Relaxed structures from a DFT study of interstitial Ar in Si2CN4 (Aea2)

They can include metastable forms and reference structures, such as a clean host or a free molecule. Learned potentials proposed many of the starting structures, and made any amorphous part.

A periodic cell (ArC24N96Si48, charge -4), relaxed in r2SCAN with forces of up to 0.12 eV/Å left:
169
Lattice="0 -13.9259 0 0 0 -14.5487 10.9346 -6.963 -7.2743" pbc="T T T"
N 10.679 -8.1 -21.491
N 10.271 -17.021 -21.086
C 10.335 -6.928 -21.015
C 9.076 -6.876 -19.964
N 8.627 -5.689 -19.637
Si 7.81 -18.21 -19.481
Si 8.791 -9.636 -19.488
N 8.586 -8.013 -19.526
Si 10.376 -16.732 -19.397
N 10.771 -15.105 -19.074
N 7.548 -10.595 -18.658
N 8.868 -17.072 -18.646
N 10.266 -10.143 -18.628
C 4.562 -6.894 -17.399
N 5.011 -5.707 -17.061
Si 5.867 -4.322 -17.062
Si 8.636 -16.771 -16.981
Si 7.668 -11.013 -16.999
Si 10.437 -9.796 -16.965
Si 4.86 -9.654 -17.026
N 4.99 -8.022 -16.878
Ar 7.847 -7.052 -16.941
N 7.998 -12.699 -16.77
N 8.26 -15.113 -16.666
C 8.129 -13.906 -16.747
N 10.9 -8.187 -16.668
N 7.459 -17.836 -16.25
N 10.186 -17.123 -16.223
N 6.167 -10.591 -16.236
N 3.402 -10.216 -16.195
N 8.927 -10.126 -16.186
N 4.833 -3.128 -16.246
Si 7.632 -18.12 -14.567
Si 10.375 -16.791 -14.55
Si 4.955 -16.722 -14.58
Si 5.997 -11.045 -14.597
Si 0.447 -11.27 -14.479
Si 3.212 -9.826 -14.549
Si 8.785 -9.787 -14.507
Si 2.22 -4.15 -14.546
C 5.477 -13.896 -14.358
N 5.657 -12.703 -14.415
N 10.766 -15.173 -14.275
C 2.711 -6.99 -14.292
N 5.305 -15.087 -14.238
N 2.833 -8.193 -14.245
N 2.571 -5.789 -14.25
N 0.013 -12.776 -14.072
N 8.496 -8.159 -14.11
C 8.233 -6.981 -14.147
N 7.984 -5.799 -14.115
N 6.148 -17.697 -13.793
N 8.86 -17.141 -13.809
N 2.019 -10.814 -13.786
N 7.513 -10.725 -13.797
N 4.755 -10.151 -13.792
N 10.295 -10.205 -13.771
N 0.723 -3.743 -13.802
N 3.453 -3.186 -13.803
Si 8.729 -16.779 -12.131
Si 2.163 -11.128 -12.118
Si 7.674 -11.105 -12.127
Si 10.485 -9.861 -12.093
Si 4.913 -9.79 -12.127
Si 0.533 -4.118 -12.14
Si 5.983 -4.137 -12.127
Si 3.266 -2.821 -12.138
N 2.899 -15.123 -11.868
N 8.364 -15.139 -11.888
C 2.711 -13.932 -11.862
C 8.177 -13.948 -11.917
N 7.978 -12.758 -11.893
C 0.008 -6.952 -11.883
C 5.425 -6.958 -11.892
N 0.186 -5.759 -11.897
N 5.58 -5.762 -11.867
N 2.548 -12.742 -11.767
N 5.265 -8.153 -11.85
N 10.841 -8.219 -11.836
N 7.498 -17.722 -11.376
N 10.23 -17.153 -11.375
N 0.673 -10.723 -11.353
N 6.162 -10.72 -11.373
N 3.41 -10.171 -11.366
N 8.935 -10.199 -11.37
N 2.061 -3.788 -11.368
N 4.775 -3.166 -11.366
Si 7.67 -18.076 -9.697
Si 10.426 -16.797 -9.687
Si 4.929 -16.743 -9.687
Si 0.492 -11.106 -9.694
Si 6.003 -11.081 -9.695
Si 3.245 -9.806 -9.691
Si 8.781 -9.803 -9.694
Si 2.216 -4.147 -9.693
N 10.816 -15.159 -9.476
C 5.458 -13.913 -9.483
N 5.626 -12.72 -9.485
N 2.886 -8.169 -9.459
N 8.36 -8.171 -9.514
C 2.748 -6.973 -9.479
C 8.207 -6.976 -9.501
N 2.616 -5.775 -9.452
N 8.03 -5.783 -9.46
N 5.288 -15.106 -9.433
C 0.056 -13.947 -9.448
N 0.169 -12.746 -9.424
N 6.15 -17.712 -8.967
N 8.889 -17.108 -8.969
N 7.518 -10.735 -8.961
N 10.291 -10.132 -8.951
N 2.013 -10.742 -8.929
N 4.759 -10.155 -8.935
N 0.71 -3.822 -8.923
N 3.422 -3.177 -8.93
Si 8.754 -16.745 -7.285
Si 7.661 -11.113 -7.279
Si 6.015 -4.124 -7.275
Si 2.204 -11.102 -7.247
Si 4.912 -9.772 -7.245
Si 10.413 -9.684 -7.248
Si 0.591 -4.204 -7.239
Si 3.261 -2.856 -7.228
N 8.378 -15.117 -7.08
C 8.134 -13.942 -7.112
N 7.866 -12.772 -7.104
N 5.287 -8.138 -7.06
C 5.461 -6.946 -7.059
N 2.833 -15.148 -6.999
C 2.719 -13.947 -7.036
N 2.604 -12.743 -7.027
C 0.008 -7.018 -7.033
N 0.16 -5.824 -7.029
N 5.63 -5.753 -7.044
N 7.505 -17.657 -6.57
N 0.66 -10.803 -6.528
N 6.15 -10.727 -6.527
N 8.935 -10.294 -6.544
N 3.393 -10.111 -6.5
N 2.103 -3.887 -6.48
N 4.8 -3.156 -6.536
Si 5.029 -16.783 -4.844
Si 0.539 -11.136 -4.839
Si 6.051 -11.087 -4.836
Si 3.268 -9.696 -4.783
Si 2.342 -4.323 -4.763
N 5.448 -15.146 -4.609
C 5.648 -13.955 -4.635
N 0.173 -12.782 -4.603
N 5.876 -12.769 -4.613
C 0.043 -0.057 -4.605
N 3.01 -8.122 -4.436
N 2.792 -5.828 -4.373
N 6.247 -17.803 -4.166
N 2.02 -10.733 -4.086
N 4.76 -10.276 -4.097
N 0.757 -3.872 -4.083
N 3.473 -3.115 -4.127
C 3.364 -6.944 -3.981
Si 2.176 -11.14 -2.411
Si 0.573 -4.175 -2.4
Si 3.306 -2.836 -2.441
C 2.719 -13.966 -2.198
N 2.567 -12.774 -2.249
C 0.034 -6.999 -2.18
N 2.888 -15.155 -2.108
N 0.16 -5.8 -2.089
N 2.092 -3.815 -1.672
N 0.652 -10.841 -1.642

A periodic cell (ArC12N48Si24, charge -4), relaxed in r2SCAN with forces of up to 0.25 eV/Å left:
85
Lattice="10.9346 0 0 5.4673 -6.963 -7.2743 5.4673 6.963 -7.2743" pbc="T T T"
C 10.956 -0.003 -14.251
N 19.241 -1.188 -11.915
C 19.024 -0.007 -11.932
C 13.639 0.054 -11.851
N 18.804 1.172 -11.878
N 13.511 1.26 -11.864
N 13.756 -1.153 -11.772
Si 7.776 -4.273 -9.762
Si 8.743 4.266 -9.756
Si 15.893 -2.863 -9.675
Si 10.372 -2.779 -9.712
N 11.124 1.208 -9.654
Si 11.44 2.87 -9.72
Si 16.896 2.889 -9.663
Si 13.099 -4.255 -9.632
Si 14.094 4.341 -9.576
C 10.872 0.039 -9.545
N 16.273 -1.195 -9.434
N 10.617 -1.128 -9.396
C 16.424 0.009 -9.438
N 16.579 1.211 -9.391
N 17.131 -3.861 -8.959
N 8.867 -3.169 -8.961
N 14.368 -3.219 -8.952
N 12.967 3.119 -8.959
N 11.614 -3.647 -8.949
N 7.46 3.343 -8.945
N 10.18 3.704 -8.939
N 15.661 3.836 -8.916
N 11.262 5.708 -7.368
Si 11.47 -4.268 -7.332
Si 5.999 -4.125 -7.259
Si 8.752 -2.812 -7.303
Si 14.187 -2.842 -7.285
N 8.175 1.268 -7.261
Si 13.089 2.82 -7.275
Si 7.69 2.913 -7.292
Si 10.488 4.279 -7.327
N 11.233 -5.896 -7.204
N 8.472 -1.13 -7.18
C 8.313 0.066 -7.248
Si 15.869 4.126 -7.231
N 13.802 -1.196 -7.121
C 13.631 -0.007 -7.067
N 13.442 1.182 -6.979
N 5.668 -5.77 -6.933
N 5.319 5.764 -6.931
N 12.95 -3.751 -6.512
N 7.499 -3.699 -6.504
N 10.221 -3.272 -6.514
N 15.708 -3.142 -6.521
N 6.146 3.116 -6.491
N 11.571 3.141 -6.521
N 14.341 3.749 -6.514
N 8.894 3.903 -6.518
Si 13.079 -4.142 -4.853
Si 10.378 -2.811 -4.857
Si 14.179 4.151 -4.851
Si 7.662 -4.033 -4.812
Si 4.867 -2.67 -4.82
N 10.905 -1.196 -4.751
Si 5.894 2.683 -4.768
Si 11.435 2.843 -4.848
Si 8.67 4.149 -4.82
C 11.002 0.004 -4.653
N 5.046 -1.063 -4.558
Ar 7.97 -0.058 -4.495
N 11.096 1.201 -4.532
N 5.259 1.244 -4.341
N 11.567 -3.777 -4.076
N 6.146 -3.651 -4.102
N 3.396 -3.287 -4.112
N 7.489 3.096 -4.078
N 12.926 3.247 -4.113
N 10.21 3.801 -4.084
N 4.786 3.921 -4.13
N 8.861 -3.044 -4.041
C 4.711 0.089 -4.022
C 3.501 0.073 -2.892
N 2.999 1.232 -2.557
N 3.079 -1.07 -2.397
N 7.9 1.165 -1.862
N 8.151 -1.152 -1.77
C 7.544 -0.024 -1.437
C 6.254 -0.067 -0.398

A periodic cell (ArC12N48Si24, charge -4), relaxed in r2SCAN with forces of up to 0.27 eV/Å left:
85
Lattice="10.9346 0 0 5.4673 -6.963 -7.2743 5.4673 6.963 -7.2743" pbc="T T T"
C 10.916 0.022 -14.3
N 19.151 1.241 -11.981
N 13.619 -1.219 -11.875
C 13.516 -0.013 -11.895
Ar 16.389 -0.037 -11.93
C 19.241 0.038 -11.935
N 13.402 1.191 -11.871
N 19.349 -1.161 -11.837
N 17.033 3.051 -11.321
Si 13.09 -4.294 -9.687
Si 7.627 -4.139 -9.695
Si 10.371 -2.811 -9.701
Si 11.439 2.831 -9.71
Si 8.658 4.094 -9.675
Si 15.804 -2.734 -9.635
Si 16.783 2.648 -9.59
Si 14.098 4.288 -9.629
N 10.584 -1.16 -9.453
C 10.833 0.015 -9.51
N 11.045 1.196 -9.527
N 16.068 -1.167 -9.207
N 16.309 1.156 -9.11
N 11.609 -3.677 -8.973
N 14.331 -3.345 -8.964
N 12.944 3.121 -8.999
N 10.172 3.715 -8.971
N 15.686 3.894 -8.967
N 17.07 -3.757 -8.944
N 8.863 -3.208 -8.937
N 7.453 3.105 -8.938
C 15.717 0.022 -8.767
C 14.45 0.056 -7.699
N 11.258 5.697 -7.454
Si 14.172 -2.714 -7.353
N 11.321 -5.896 -7.326
Si 11.507 -4.261 -7.341
Si 5.962 -4.104 -7.271
Si 8.751 -2.85 -7.253
N 13.949 -1.082 -7.254
N 14.01 1.235 -7.34
Si 13.245 2.67 -7.341
Si 7.698 2.851 -7.257
Si 10.572 4.224 -7.345
Si 15.833 4.168 -7.289
N 5.667 -5.755 -7.034
N 8.455 -1.182 -7.009
C 8.249 0.01 -7.006
N 8.059 1.203 -6.937
N 5.255 5.799 -6.94
N 11.659 3.06 -6.551
N 8.952 3.851 -6.553
N 7.478 -3.745 -6.508
N 12.943 -3.671 -6.514
N 10.226 -3.324 -6.506
N 15.667 -3.19 -6.51
N 6.171 3.246 -6.522
N 14.336 3.798 -6.516
Si 13.088 -4.125 -4.87
Si 4.864 -2.803 -4.853
Si 5.994 2.839 -4.862
Si 11.44 2.807 -4.868
Si 8.721 4.139 -4.858
Si 14.178 4.154 -4.865
Si 7.635 -4.105 -4.823
Si 10.394 -2.898 -4.829
N 10.851 -1.25 -4.658
C 5.393 0.023 -4.652
N 5.539 1.217 -4.672
N 5.239 -1.172 -4.578
C 10.966 -0.046 -4.622
N 11.094 1.157 -4.537
N 6.102 -3.755 -4.114
N 3.348 -3.143 -4.091
N 8.845 -3.127 -4.078
N 7.519 3.119 -4.121
N 12.957 3.194 -4.096
N 4.761 3.792 -4.104
N 10.243 3.828 -4.091
C 2.673 -0.027 -2.177
N 7.806 1.065 -2.174
N 2.529 1.173 -2.208
N 2.802 -1.226 -2.1
N 8.128 -1.199 -1.917
C 7.51 -0.081 -1.621
C 6.283 -0.092 -0.515

A periodic cell (ArC12N48Si24), relaxed in HSE06:
85
Lattice="10.9346 0 0 5.4673 -6.963 -7.2743 5.4673 6.963 -7.2743" pbc="T T T"
C 10.981 -0.001 -14.317
C 16.355 0.05 -14.314
N 13.762 -1.179 -11.868
N 19.271 -1.156 -11.905
C 13.669 0.022 -11.888
C 19.14 0.034 -11.924
N 13.575 1.222 -11.861
N 19.007 1.225 -11.895
Si 7.655 -4.129 -9.718
Si 13.13 -4.141 -9.659
Si 10.4 -2.789 -9.712
Si 15.863 -2.788 -9.707
Si 11.476 2.842 -9.703
Si 16.933 2.845 -9.714
Si 8.746 4.184 -9.714
Si 14.208 4.202 -9.662
N 16.219 -1.152 -9.495
C 10.926 0.025 -9.472
C 16.408 0.031 -9.485
N 11.133 1.205 -9.47
N 10.715 -1.154 -9.422
N 16.597 1.214 -9.425
N 8.911 -3.233 -8.969
N 14.353 -3.147 -8.953
N 12.986 3.211 -8.954
N 7.49 3.279 -8.972
N 11.617 -3.736 -8.945
N 17.09 -3.738 -8.949
N 10.247 3.792 -8.949
N 15.721 3.798 -8.947
C 8.195 0.015 -7.355
Si 6.003 -4.133 -7.278
Si 11.442 -4.097 -7.271
Si 8.712 -2.805 -7.318
Si 14.2 -2.788 -7.276
N 8.253 -1.181 -7.3
N 8.133 1.211 -7.334
Si 7.686 2.839 -7.324
Si 13.142 2.851 -7.279
Si 15.903 4.149 -7.271
Si 10.394 4.182 -7.277
C 13.674 0.032 -7.052
N 5.645 -5.772 -7.038
N 11.05 -5.724 -7.002
N 13.874 -1.15 -7.024
N 13.472 1.213 -7.029
N 5.387 5.768 -6.997
N 10.717 5.826 -7.026
N 7.514 -3.755 -6.516
N 12.96 -3.731 -6.528
N 15.709 -3.181 -6.529
N 10.223 -3.112 -6.529
N 6.178 3.15 -6.528
N 11.633 3.242 -6.53
N 8.888 3.78 -6.516
N 14.38 3.797 -6.529
Si 13.135 -4.117 -4.86
Si 4.935 -2.8 -4.86
Si 11.473 2.856 -4.862
Si 14.205 4.184 -4.861
Si 7.699 -4.104 -4.837
Si 10.426 -2.769 -4.85
Si 5.974 2.819 -4.846
Si 8.702 4.147 -4.84
N 5.263 -1.157 -4.615
N 10.972 -1.183 -4.603
C 5.334 0.039 -4.624
Ar 8.21 0.049 -4.642
C 11.078 0.013 -4.637
N 5.42 1.238 -4.583
N 11.168 1.207 -4.621
N 11.609 -3.793 -4.12
N 6.171 -3.746 -4.104
N 3.424 -3.158 -4.108
N 8.894 -3.079 -4.084
N 7.506 3.131 -4.082
N 12.979 3.228 -4.109
N 10.229 3.788 -4.104
N 4.795 3.852 -4.12
N 2.99 -1.142 -2.174
C 2.732 0.026 -2.214
N 2.47 1.192 -2.204
N 8.404 -1.153 -1.939
C 8.203 0.031 -1.946
N 8.001 1.215 -1.936

A periodic cell (ArC12N48Si24, charge -1, net moment 1 μB), relaxed in HSE06 with forces of up to 0.17 eV/Å left:
85
Lattice="10.9346 0 0 5.4673 -6.963 -7.2743 5.4673 6.963 -7.2743" pbc="T T T"
C 10.96 -0.001 -14.323
C 16.377 0.053 -14.323
N 13.811 -1.166 -11.861
N 19.253 -1.166 -11.912
C 13.67 0.03 -11.887
C 19.136 0.026 -11.95
N 13.529 1.225 -11.866
N 19.019 1.218 -11.925
Si 13.133 -4.225 -9.652
Si 7.665 -4.122 -9.722
Si 10.404 -2.776 -9.717
Si 15.858 -2.819 -9.718
Si 16.933 2.826 -9.717
Si 11.478 2.87 -9.716
Si 8.738 4.175 -9.721
Si 14.203 4.281 -9.648
N 16.243 -1.182 -9.51
C 10.913 0.049 -9.499
C 16.426 0.002 -9.497
N 11.096 1.233 -9.505
N 10.721 -1.134 -9.444
N 16.618 1.184 -9.436
N 17.093 -3.762 -8.955
N 11.612 -3.721 -8.961
N 8.9 -3.194 -8.974
N 14.349 -3.155 -8.976
N 7.502 3.248 -8.975
N 12.988 3.209 -8.978
N 10.243 3.814 -8.957
N 15.725 3.773 -8.962
Si 6.004 -4.139 -7.279
Si 11.455 -4.103 -7.297
Si 8.727 -2.797 -7.31
Si 14.2 -2.799 -7.306
C 8.202 0.03 -7.277
Si 7.678 2.856 -7.311
Si 13.137 2.854 -7.308
Si 10.4 4.191 -7.281
Si 15.878 4.154 -7.298
N 8.305 -1.163 -7.246
N 8.099 1.222 -7.242
N 13.888 -1.151 -7.055
C 13.668 0.028 -7.08
N 13.447 1.206 -7.057
N 5.669 -5.776 -7.025
N 11.032 -5.717 -6.99
N 5.364 5.77 -7.001
N 10.741 5.828 -7.038
N 7.515 -3.745 -6.528
N 12.96 -3.718 -6.533
N 15.707 -3.181 -6.541
N 10.235 -3.124 -6.538
N 6.169 3.18 -6.538
N 11.631 3.233 -6.539
N 8.887 3.805 -6.524
N 14.374 3.772 -6.53
Si 13.137 -4.121 -4.875
Si 4.93 -2.79 -4.875
Si 10.423 -2.79 -4.855
Si 5.98 2.841 -4.856
Si 11.472 2.839 -4.872
Si 14.202 4.174 -4.872
Si 7.705 -4.085 -4.841
Si 8.7 4.145 -4.837
C 11.086 -0.007 -4.655
C 5.318 0.057 -4.656
N 10.99 -1.203 -4.633
N 5.215 -1.138 -4.642
N 11.183 1.188 -4.636
N 5.418 1.252 -4.631
Ar 8.202 0.025 -4.506
N 11.615 -3.81 -4.124
N 6.173 -3.718 -4.116
N 3.425 -3.167 -4.114
N 8.906 -3.094 -4.086
N 7.497 3.152 -4.089
N 12.978 3.217 -4.116
N 10.232 3.772 -4.117
N 4.789 3.86 -4.124
N 2.931 -1.153 -2.198
C 2.735 0.027 -2.223
N 2.538 1.207 -2.199
N 8.448 -1.142 -1.903
N 7.945 1.196 -1.908
C 8.212 0.031 -1.495

A periodic cell (ArC12N48Si24, charge -2), relaxed in HSE06:
85
Lattice="10.9346 0 0 5.4673 -6.963 -7.2743 5.4673 6.963 -7.2743" pbc="T T T"
C 11.014 0.003 -14.334
C 16.338 0.062 -14.322
N 19.242 -1.158 -11.96
N 13.567 1.249 -11.996
N 13.754 -1.149 -11.862
C 13.648 0.049 -11.94
C 19.099 0.03 -11.947
N 18.938 1.218 -11.907
Si 7.615 -4.126 -9.727
Si 13.08 -4.117 -9.679
Si 15.822 -2.772 -9.712
Si 10.354 -2.687 -9.694
Si 16.913 2.874 -9.709
Si 8.729 4.195 -9.712
Si 14.132 4.162 -9.661
Si 11.36 2.678 -9.649
N 16.148 -1.126 -9.503
C 16.384 0.05 -9.479
N 10.619 -1.107 -9.375
N 16.603 1.227 -9.421
N 10.898 1.173 -9.266
N 11.585 -3.706 -8.956
N 17.05 -3.709 -8.959
N 8.888 -3.317 -8.979
N 14.321 -3.155 -8.952
N 12.934 3.144 -8.961
N 7.445 3.339 -8.975
N 15.669 3.797 -8.953
N 10.246 3.88 -8.977
C 10.279 0.067 -8.928
C 9.007 0.12 -7.904
N 8.565 1.307 -7.597
N 8.501 -1.007 -7.464
Si 8.726 -2.632 -7.389
Si 7.785 2.717 -7.374
Si 6.011 -4.091 -7.281
Si 11.397 -4.07 -7.289
Si 14.17 -2.802 -7.274
Si 13.112 2.837 -7.286
Si 15.918 4.12 -7.276
Si 10.363 4.194 -7.297
N 5.732 -5.769 -7.048
N 11.03 -5.712 -7.042
N 13.854 -1.159 -7.022
C 13.643 0.022 -7.032
N 13.45 1.203 -6.972
N 5.369 5.775 -7.035
N 10.711 5.837 -6.998
N 6.195 3.092 -6.56
N 12.927 -3.738 -6.532
N 7.483 -3.597 -6.525
N 15.67 -3.208 -6.519
N 10.194 -3.116 -6.522
N 11.614 3.268 -6.535
N 8.859 3.823 -6.526
N 14.376 3.778 -6.542
Si 7.649 -4.067 -4.868
Si 13.092 -4.114 -4.86
Si 10.374 -2.764 -4.859
Ar 8.154 0.097 -4.877
Si 5.954 2.821 -4.865
Si 11.437 2.873 -4.877
Si 8.671 4.173 -4.865
Si 14.196 4.174 -4.872
Si 4.918 -2.834 -4.84
N 5.244 -1.172 -4.636
N 10.905 -1.169 -4.567
C 5.323 0.025 -4.62
C 11.014 0.027 -4.636
N 5.409 1.226 -4.554
N 11.118 1.221 -4.648
N 6.119 -3.815 -4.085
N 11.567 -3.778 -4.122
N 3.387 -3.161 -4.112
N 8.853 -3.086 -4.079
N 7.481 3.158 -4.098
N 12.946 3.236 -4.124
N 10.197 3.806 -4.109
N 4.779 3.862 -4.131
C 2.643 0.027 -2.266
N 2.279 1.166 -2.271
N 2.989 -1.115 -2.219
N 8.307 -1.168 -2.017
C 8.137 0.022 -2.042
N 7.967 1.213 -2.029

A periodic cell (ArC12N48Si24, charge -3, net moment 1 μB), relaxed in HSE06 with forces of up to 0.12 eV/Å left:
85
Lattice="10.9346 0 0 5.4673 -6.963 -7.2743 5.4673 6.963 -7.2743" pbc="T T T"
C 10.936 0.052 -14.264
N 19.238 -1.178 -11.888
C 19.103 0.014 -11.898
C 13.693 0.062 -11.904
N 13.551 1.259 -11.894
N 13.821 -1.136 -11.849
N 18.982 1.207 -11.842
Si 7.659 -4.226 -9.691
Si 10.37 -2.79 -9.711
Si 15.852 -2.803 -9.695
Si 11.465 2.853 -9.703
Si 16.888 2.89 -9.671
Si 8.718 4.246 -9.692
Si 13.106 -4.228 -9.634
Si 14.108 4.366 -9.592
N 10.609 -1.128 -9.498
N 16.181 -1.135 -9.487
C 10.891 0.033 -9.534
C 16.345 0.055 -9.457
N 11.168 1.195 -9.53
N 16.502 1.245 -9.378
N 11.615 -3.647 -8.953
N 8.874 -3.203 -8.975
N 14.349 -3.186 -8.951
N 12.993 3.141 -8.972
N 7.478 3.249 -8.966
N 10.203 3.722 -8.958
N 17.089 -3.722 -8.938
N 15.687 3.891 -8.938
N 11.305 5.711 -7.38
Si 11.485 -4.28 -7.331
Si 6.005 -4.096 -7.271
Si 8.764 -2.827 -7.31
Si 14.17 -2.822 -7.282
Si 13.131 2.841 -7.288
Si 7.727 2.906 -7.307
Si 15.874 4.202 -7.263
Si 10.527 4.288 -7.338
N 11.275 -5.907 -7.205
N 8.48 -1.138 -7.212
C 8.285 0.047 -7.243
N 8.094 1.234 -7.211
N 13.815 -1.173 -7.086
C 13.669 0.017 -7.068
N 5.635 -5.724 -6.96
N 13.527 1.205 -7.01
N 5.297 5.828 -6.931
N 7.493 -3.671 -6.498
N 12.955 -3.744 -6.502
N 10.228 -3.292 -6.52
N 15.698 -3.145 -6.527
N 6.197 3.238 -6.531
N 11.617 3.154 -6.527
N 14.371 3.777 -6.515
N 8.949 3.869 -6.537
Si 4.902 -2.782 -4.85
Si 10.404 -2.82 -4.868
Si 11.466 2.819 -4.859
Si 5.996 2.86 -4.857
Si 8.73 4.169 -4.853
Si 13.115 -4.122 -4.841
Si 7.699 -4.043 -4.822
N 10.966 -1.213 -4.764
Si 14.176 4.153 -4.849
C 11.063 -0.019 -4.675
C 5.319 0.066 -4.658
N 5.455 1.259 -4.669
N 5.218 -1.128 -4.637
N 11.132 1.175 -4.575
Ar 8.2 0.013 -4.477
N 11.591 -3.795 -4.084
N 6.159 -3.711 -4.103
N 3.403 -3.159 -4.104
N 7.52 3.156 -4.089
N 12.971 3.186 -4.1
N 4.78 3.845 -4.123
N 10.244 3.791 -4.098
N 8.878 -3.031 -4.05
C 2.734 0.016 -2.515
N 2.947 -1.142 -2.03
N 2.458 1.162 -2.024
N 7.871 1.18 -1.894
N 8.148 -1.124 -1.809
C 7.542 -0.009 -1.464
C 6.282 -0.068 -0.41

A periodic cell (ArC12N48Si24, charge -4), relaxed in HSE06:
85
Lattice="10.9346 0 0 5.4673 -6.963 -7.2743 5.4673 6.963 -7.2743" pbc="T T T"
C 10.855 -0.005 -14.3
C 17.095 0.003 -13.725
C 18.324 -0.04 -12.653
N 18.8 -1.21 -12.368
N 18.777 1.072 -12.137
N 13.816 -1.154 -11.651
C 13.623 0.032 -11.698
N 13.423 1.219 -11.691
N 10.178 -2.983 -11.407
Si 7.817 -4.248 -9.788
Si 8.772 4.312 -9.793
Si 13.1 -4.119 -9.695
Si 15.947 -2.879 -9.687
Si 10.37 -2.756 -9.707
Si 17.008 2.841 -9.686
Si 11.408 2.937 -9.672
Si 14.218 4.149 -9.675
N 16.348 -1.223 -9.456
C 16.537 -0.032 -9.464
C 10.869 0.09 -9.45
N 11.024 1.281 -9.462
N 10.727 -1.103 -9.377
N 16.718 1.159 -9.421
N 17.159 -3.893 -8.959
N 14.401 -3.214 -8.957
N 11.608 -3.721 -8.933
N 8.869 -3.127 -8.927
N 12.962 3.222 -8.943
N 7.537 3.344 -8.915
N 15.72 3.729 -8.935
N 10.248 3.923 -8.888
Si 6.001 -4.157 -7.263
Si 8.726 -2.802 -7.255
Si 14.249 -2.79 -7.288
Si 13.1 2.838 -7.266
Ar 8.358 -6.83 -7.248
Si 11.494 -4.193 -7.236
N 14.007 -1.119 -7.191
Si 7.711 2.921 -7.248
Si 15.879 4.092 -7.25
Si 10.481 4.367 -7.196
C 13.705 0.033 -7.135
N 13.395 1.186 -7.064
N 8.152 1.258 -7.075
N 16.2 5.764 -7.052
N 5.522 -5.773 -6.963
N 8.351 -1.143 -6.976
C 8.24 0.057 -7.04
N 11.284 -5.787 -6.91
N 11.056 5.834 -6.781
N 7.515 -3.794 -6.488
N 12.977 -3.605 -6.528
N 10.234 -3.19 -6.51
N 15.756 -3.134 -6.528
N 11.574 3.133 -6.546
N 6.165 3.155 -6.479
N 14.382 3.704 -6.532
N 8.897 3.921 -6.476
Si 13.129 -4.26 -4.913
Si 11.461 2.856 -4.859
Si 14.065 4.318 -4.915
Si 7.642 -4.1 -4.793
Si 10.425 -2.823 -4.844
Si 4.886 -2.695 -4.814
Si 5.84 2.742 -4.77
Si 8.687 4.173 -4.791
N 10.758 -1.169 -4.631
C 10.949 0.017 -4.614
N 11.121 1.202 -4.561
N 5.133 -1.085 -4.545
N 5.388 1.214 -4.407
N 11.637 -3.756 -4.078
N 6.157 -3.663 -4.069
N 3.445 -3.37 -4.101
N 8.904 -3.162 -4.078
C 4.793 0.086 -4.075
N 7.44 3.194 -4.089
N 12.923 3.284 -4.103
N 10.206 3.753 -4.076
C 3.54 0.11 -3.029
N 3.105 1.288 -2.683
N 3.036 -1.027 -2.618
N 8.46 -1.16 -2.157
C 8.211 0.016 -2.189
N 7.997 1.194 -2.178

A periodic cell (ArC12N48Si24), relaxed in DD-RSH-CAM with forces of up to 0.21 eV/Å left:
85
Lattice="10.9346 0 0 5.4673 -6.963 -7.2743 5.4673 6.963 -7.2743" pbc="T T T"
C 10.966 0.009 -14.335
C 16.371 0.041 -14.334
N 13.804 -1.165 -11.891
N 19.31 -1.149 -11.922
C 13.668 0.024 -11.909
C 19.138 0.03 -11.939
N 13.532 1.213 -11.887
N 18.966 1.208 -11.917
Si 7.656 -4.129 -9.704
Si 10.399 -2.789 -9.697
Si 15.864 -2.788 -9.696
Si 11.475 2.84 -9.691
Si 16.937 2.843 -9.698
Si 8.746 4.186 -9.703
Si 14.209 4.198 -9.651
Si 13.129 -4.139 -9.649
N 10.701 -1.144 -9.457
N 16.195 -1.144 -9.51
C 10.928 0.026 -9.496
C 16.408 0.028 -9.503
N 11.156 1.195 -9.494
N 16.622 1.2 -9.456
N 8.915 -3.241 -8.95
N 7.487 3.294 -8.953
N 11.625 -3.719 -8.925
N 17.098 -3.722 -8.932
N 14.364 -3.171 -8.933
N 12.975 3.232 -8.933
N 10.238 3.773 -8.932
N 15.713 3.776 -8.927
Si 6.003 -4.128 -7.266
Si 11.448 -4.106 -7.259
Si 8.72 -2.803 -7.305
Si 14.2 -2.787 -7.265
N 8.316 -1.166 -7.291
C 8.199 0.02 -7.336
N 8.081 1.206 -7.314
Si 7.681 2.845 -7.31
Si 13.139 2.846 -7.265
Si 10.396 4.178 -7.266
Si 15.892 4.157 -7.26
N 5.667 -5.773 -7.056
C 13.671 0.03 -7.071
N 13.452 1.2 -7.053
N 11.091 -5.744 -7.027
N 13.89 -1.141 -7.048
N 5.334 5.791 -7.025
N 10.711 5.826 -7.05
N 7.505 -3.726 -6.499
N 12.956 -3.716 -6.508
N 15.7 -3.196 -6.509
N 10.217 -3.149 -6.507
N 6.185 3.192 -6.509
N 11.637 3.251 -6.511
N 8.896 3.765 -6.501
N 14.382 3.776 -6.51
Si 7.689 -4.105 -4.828
Si 13.132 -4.122 -4.847
Si 4.931 -2.796 -4.848
Si 10.422 -2.774 -4.838
Si 5.978 2.828 -4.837
Si 11.475 2.852 -4.849
Si 8.71 4.152 -4.832
Si 14.205 4.18 -4.849
Ar 8.209 0.047 -4.651
C 11.06 0.014 -4.654
N 10.921 -1.172 -4.626
N 5.233 -1.145 -4.641
C 5.347 0.041 -4.647
N 5.473 1.228 -4.613
N 11.187 1.198 -4.642
N 11.62 -3.764 -4.095
N 6.174 -3.721 -4.083
N 3.432 -3.185 -4.089
N 8.901 -3.11 -4.067
N 7.499 3.162 -4.065
N 12.971 3.246 -4.088
N 4.781 3.821 -4.095
N 10.224 3.768 -4.086
N 3.004 -1.131 -2.207
C 2.734 0.027 -2.236
N 2.465 1.186 -2.226
N 8.427 -1.143 -1.976
C 8.202 0.03 -1.981
N 7.977 1.202 -1.972
